Within r²SCAN, KLi2SbSe3S (Cm) is found to have a computed Eg^dir of 1.807 eV.
AgAlSe2 (P3m1) (with the lattice vectors of AgAlS2) was studied in HSE06, where its computed Eg^dir equals 2.554 eV. In the lab, unstrained AgAlSe2 (I-42d) shows a band gap of 2.7 eV (powder, diffuse reflectance).
SeOF2 (Pca21) (4 GPa) was studied in GW (G₀W₀@r²SCAN), where its computed Eg^dir equals 6.111 eV.
Within M06-HF, CdGa2HfO6 (P-3m1) is found to have a computed Eg^dir of 9.965 eV.
SrBeSbH (P3m1) (+3% [0001] uniaxial strain, lateral dimensions fixed) was studied in HSE06, where its computed Eg^dir equals 2.774 eV, its energy difference ΔE with respect to the unstrained lattice equals 4.161 meV/atom and its axial stress under uniaxial loading (tensile positive) equals 2.317 GPa.
AlBAs2 (P-4m2) was studied in r²SCAN0, where its computed Eg^dir equals 2.076 eV.
Within WC, zinc-blende Si0.5Ge0.5 (4.5 GPa) is found to have a computed Eg^dir of 2.201 eV.
Ti2Pd2GeSi (R3m) was studied in HSE06, where its computed Eg^dir equals 1.646 eV.
CsBrF2 (Pnnm) (+0.5% biaxial strain in the (010) plane) was studied in GGA-PBEsol, where its computed Eg^dir equals 3.511 eV.
Within GGA-PBEsol, MgCd3Hg2S6 (P3m1) (-0.8% strain applied along the [11-20] axis) is found to have a computed Eg^dir of 0.387 eV.
Within optB88-vdW, Sc2S2Te (Immm) is found to have a computed Eg^dir of 1.226 eV.
KAgO2 (C2/c) ((001) plane strained biaxially by +1%) was studied in HSE06, where its computed Eg^dir equals 3.208 eV.